Calculated properties

FeSb₂O₆ in P4₂/mnm, tetragonal
functional: GGA-PBE
atomic volume: 12.0 Å^3/atom

NiThSe in P6₃/mmc, hexagonal
functional: r2SCAN meta-GGA
atomic volume: 19.4 Å^3/atom

KNaCrO₄ in P3m1, trigonal
functional: r2SCAN meta-GGA
atomic volume: 15.1 Å^3/atom

Mg3AlBN4 in P2/m
functional: r2SCAN meta-GGA
atomic volume: 11.7 Å^3/atom

KLiMgTe2 in I-4m2
functional: r2SCAN meta-GGA
atomic volume: 31.1 Å^3/atom

Ir₃Ge₇ in Im3̄m, cubic
functional: r2SCAN meta-GGA
atomic volume: 16.5 Å^3/atom

Zr₂Ti₆Ta in P6/mmm, hexagonal
functional: r2SCAN meta-GGA
atomic volume: 18.7 Å^3/atom

NaYPt2As2 in P63/mmc, no spin
functional: r2SCAN meta-GGA
atomic volume: 21.0 Å^3/atom

BaLa₂PdO₅ in P4/mbm, tetragonal
functional: GGA-PBE
atomic volume: 15.9 Å^3/atom

Rb₃Au₃Sb₂ in R3̄m, rhombohedral
functional: GGA-PBE
atomic volume: 35.1 Å^3/atom
experimental value: volume = 32.49 Å³/atom (diffraction)

LiSb(BO₃)₂ in R3̄, rhombohedral
functional: GGA-PBEsol
atomic volume: 9.6 Å^3/atom

Sr₂MgMn₂Sb₂O₂ in I4/mmm, tetragonal
functional: r2SCAN meta-GGA
atomic volume: 19.9 Å^3/atom